First-principles data

Within SevenNet-0 (machine-learned potential), Co2Yb (space group Fd-3m) (+2% biaxial strain parallel to (001)) is found to have an elastic strain energy of 0.693 meV/atom and an avg. in-plane stress (+ = tension) of 0.583 GPa.
Cu2NiLa (space group R3m) was studied in r2SCAN, where its basal-plane ρλ equals 14.18 10⁻¹⁶ Ω m² and its ρ × λ parallel to the c axis equals 27.67 10⁻¹⁶ Ω m².
Within rVV10, Ti2SSe2Te (space group P3m1) is found to have a cell volume per atom of 23 Å3/atom.
Within HSE06, AlPd2Zr (space group Immm) is found to have a cell volume per atom of 17 Å3/atom.
Within HSE06, CaPdAl6 (space group P4/mmm) (-2.4% biaxial strain in the (001) plane) (remark: without LO-TO splitting) is found to have a highest optical phonon frequency at Γ of 402 cm-1.
Within PBEsol, ordered Hg0.25Mg0.75Te (space group Amm2) (-2% uniaxial deformation along [001]) is found to have a cell volume per atom of 33 Å3/atom.
In4Sc3Si2 (space group P-62m) was studied in PBEsol, where its electronic density of states near the Fermi level (within about 0.2 eV) equals 0.529 states/eV per atom, its Hill-averaged shear modulus GH equals 26.54 GPa, its VRH Young's modulus equals 71.48 GPa, its elastic constant C11 equals 116.4 GPa, its elastic constant C12 equals 75.80 GPa and its elastic constant C13 equals 52.33 GPa.
Within PBEsol, ZrNbCGe (space group P-6m2) is found to have an elastic constant C33 of 262.8 GPa, an elastic constant C44 of 141.5 GPa, a Voigt-Reuss-Hill Poisson ratio ν_VRH of 0.327, a polycrystalline P-wave velocity of 6.107 km s⁻¹, a S-wave velocity of the polycrystalline material of 3.099 km s⁻¹ and a Debye temperature from elastic constants of 419.4 K.
Within r2SCAN+D4, ordered In0.5Ga0.5N (space group Cm) is found to have a cell volume per atom of 13 Å3/atom.
Cd5SSe3Te (space group R3m) (-1.2% uniaxial deformation along [11-20]) was studied in PET-MAD-S 1.6 (machine-learned potential), where its lowest zone-center optical phonon frequency (negative if imaginary) equals 22.98 cm-1.
Within TASK, Al2La2S (space group C2/m) is found to have an electronic density of states near the Fermi level (within about 0.4 eV) of 0.327 states/eV per atom.
Within r2SCAN, TiScP2 (space group R-3m) (remark: without LO-TO splitting) is found to have a highest optical phonon frequency at Γ of 361 cm-1.
Within rVV10, 3R-molybdenum ditelluride is found to have a cell volume per atom of 27 Å3/atom. As measured, MoTe2 (P63/mmc) has a volume of 24.96 Å³/atom (diffraction).
Nb3TiZr4Ge4 (space group I-42m) was studied in r2SCAN (remark: doubtful), where its mixing energy relative to ZrTiGe and ZrNbGe in the P4/nmm structure equals -1.864 meV/atom.
HgNiRhSc (space group F-43m) was studied in vdW-DF-cx, where its ΔHf equals -0.4 eV atom⁻¹.
Within r2SCAN+rVV10, Au5Pt (space group Cmmm) is found to have an electronic density of states near the Fermi level (within about 0.2 eV) of 0.291 states/eV per atom.